DFT results

When In3Al2PSb4 in C2 is calculated with evGW@r2SCAN, the calculated smallest direct gap is 1.297 eV. When tetragonal Pb2GeO4 in I4/mmm, #139 is calculated with LAK, the calculated smallest direct gap is 2.974 eV. When cubic Cs2InBiI6 in Fm-3m, #225 (ε_biax = +3% in the (111) plane, all other strains zero) is calculated with HSE06, the calculated smallest direct gap is 1.335 eV, the energy relative to the unstrained cell is 6.982 meV/atom and the mean in-plane stress, positive in tension is 0.576 GPa. We ran LDA on monoclinic Li2CdTe2 in P2_1/m, #11 and found that its calculated smallest direct gap is 0.574 eV. When VNbO5 in P4/nmm (+1.5% uniaxial strain along [100]) is calculated with HSE06+D3(BJ), the calculated smallest direct gap is 2.739 eV. When rhombohedral Cu3AuS2 in R32, #155 (uniaxial strain ε = +1.5% along [0001]) is calculated with evGW0@PBEsol, the calculated smallest direct gap is 1.844 eV. When Y2SeO6 in I-42m is calculated with HSE06, the calculated smallest direct gap is 5.899 eV. We ran evGW@r2SCAN on GeH4 in C2/c (at 2 GPa) and found that its calculated smallest direct gap is 9.306 eV. We ran PBEsol on trigonal TlGeSbBr6 in P312, #149 and found that its calculated smallest direct gap is 1.782 eV. We ran HSE12s on rhombohedral MgAlInSiO6 in R3, #146 and found that its calculated smallest direct gap is 5.973 eV and its hole mass (harmonic mean over directions) is 2.026 m_e. We ran HISS on cubic BaZrO3 in Pm-3m, #221 (using the BaNpO3 cell parameters) and found that its calculated smallest direct gap is 5.463 eV. In the lab, unstrained BaZrO3 (cubic perovskite, Pm-3m) shows a smallest direct gap of 4.89 eV (UV-visible transmittance). We ran SCAN0 on tetragonal LaScRh2Te2 in P-4m2, #115 and found that its calculated smallest direct gap is 1.726 eV. We ran HSE06 on HfGeO4 in I41/a (+6.75% shear strain between [110] and [001]) and found that its calculated smallest direct gap is 6.333 eV, its energy relative to the unstrained cell is 11.84 meV/atom and its shear stress is 5.449 GPa. When orthorhombic CrS2 in Fmm2, #42 is calculated with TPSS, the calculated smallest direct gap is 0.965 eV. When CsHS in P21/m (on the lattice of CsHSe) is calculated with HISS, the calculated smallest direct gap is 4.473 eV and the hole mass (harmonic mean over directions) is 1.499 m_e. When hexagonal In2CN2O2 in P6_3/mmc, #194 is calculated with HSE06, the calculated smallest direct gap is 3.407 eV.